r²SCAN gives the (110) surface of zirconium silicide ZrSi2 (Fddd) (t_film = 6.6 Å) a work function of 3.89 eV. In the lab, ZrSi2 (Cmcm) shows a work function of 3.95 eV.
PBEsol gives the Cr (001) surface (Im-3m) (t_film = 7.0 Å) (remark: doubtful) a work function of 4.21 eV. In the lab, Cr (Im-3m) shows a work function of 4.51 eV (mean of several measurements).
PBE+rVV10L gives the (0001) surface of 4H-Ag (P63/mmc) (16.5 Å film) a work function of 4.50 eV. Measurements on Ag (Fm-3m) find a work function of 4.74 eV.
PBEsol gives the (100) surface of molybdenum arsenide MoAs2 (I4/mmm) (t_film = 6.7 Å) a work function of 4.49 eV.
r²SCAN predicts that the (11-20) surface of RuCoNi (P3m1) (3.8 Å film) (remark: doubtful) has a work function of 4.20 eV.
PBEsol predicts that the (100) surface of HfSiS (P4/nmm) (8.8 Å film) has a work function of 4.61 eV.
LDA gives the (110) surface of V2MnFe (P4/mmm) (4.0 Å film) (remark: doubtful) a work function of 4.53 eV.
PBE gives the Ba3Al3SiGe2 (10-10) surface (R32) (t_film = 8.7 Å) a work function of 3.29 eV.
PBE gives the (010) surface of iron nickel germanide FeNiGe2 (Pmn21) (t_film = 5.5 Å) (remark: doubtful) a work function of 4.77 eV.
LDA predicts that the intermetallic SrAg2Sn2 (100) surface (I4/mmm) (t_film = 6.9 Å) has a work function of 4.19 eV.
PBEsol gives the C54 TiSi2 (001) surface (Fddd) (t_film = 4.3 Å) a work function of 4.02 eV. In experiments on TiSi2 (Fddd), the work function is 4.1 eV.
r²SCAN predicts that the intermetallic Ru2RhCo2 (11-20) surface (R3m) (t_film = 5.2 Å) (remark: doubtful) has a work function of 4.44 eV.
PBEsol gives the intermetallic NiCu3 (110) surface (Pmmm) (t_film = 6.2 Å) a work function of 4.89 eV.
PW91 gives the (110) surface of ZrTaC2 (P4/mmm) (4.6 Å film) a work function of 3.11 eV.
PBEsol gives the Co2GeSi (001) surface (P21) (t_film = 13.5 Å) a work function of 4.60 eV.
PBEsol gives a (110) film of BeFeNiSi (about 8 Å thick, with Mg for the outermost Be) a work function of 3.71 eV.
PBE gives a (111)-cut slab of intermetallic NiCu2 (t ≈ 13 Å, outermost Cu atoms replaced with V) a work function of 4.08 eV.
PBEsol predicts that the (001) surface of barium copper oxide Ba2CuO3 (Immm) (t_film = 13.0 Å) has a work function of 1.70 eV.
PBE+D3(BJ) gives a two-dimensional crystal of tungsten telluride WTe2 (Pmn21) (2-layer stack) a work function of 4.36 eV. Experiment gives WTe2 (Pmn21) a work function of 4.9 eV ((001) face, laser ARPES).
PBEsol gives the (100) surface of strontium lead copper oxide SrPbCuO3 (Imm2) (t_film = 7.0 Å) a work function of 2.63 eV.
r²SCAN predicts that the delta′-LiAl3 (111) surface (t_film = 14.0 Å) has a work function of 3.91 eV.
r²SCAN predicts that the (11-20) surface of molybdenum phosphide MoP (P-6m2) (t_film = 9.6 Å) has a work function of 4.59 eV.
LDA predicts that the FeB-type ZrGe (100) surface (t_film = 7.0 Å) has a work function of 3.07 eV.
PBE gives the dhcp Co (10-10) surface (t_film = 6.5 Å) a work function of 4.82 eV. In the lab, Co (hcp, P63/mmc) shows a work function of 5 eV.
PW91 gives a (10-10)-cut slab of intermetallic AuCuSn2 (t ≈ 8 Å, outermost Sn atoms replaced with Sb) a work function of 4.85 eV.
PBEsol gives a neutral Se-on-P antisite in a sheet of MnP2GeSe6 (30-atom cell) a work function of 4.79 eV.
PW91 predicts that the (010) surface of titanium iridium oxide TiIrO4 (P21/c) (t_film = 6.9 Å) has a work function of 6.49 eV.
LDA predicts that a two-dimensional crystal of SnGeSe4 (P2/m) (2-layer stack) (remark: doubtful) has a work function of 5.86 eV.
r²SCAN gives the intermetallic NiCu (110) surface (C2/m) (t_film = 4.7 Å) a work function of 4.24 eV.
WC predicts that a neutral S-on-Sb antisite (3-fold site) in a sheet of Bi2Sb2SeS3Te2 (20-atom cell) (remark: doubtful) has a work function of 5.49 eV.
rSCAN gives the (11-20) surface of AgAuSSe (R3m) (4.0 Å film) a work function of 5.87 eV.
r²SCAN gives the (010) surface of titanium molybdenum nitride TiMo3N2 (Imm2) (t_film = 8.4 Å) a work function of 3.84 eV.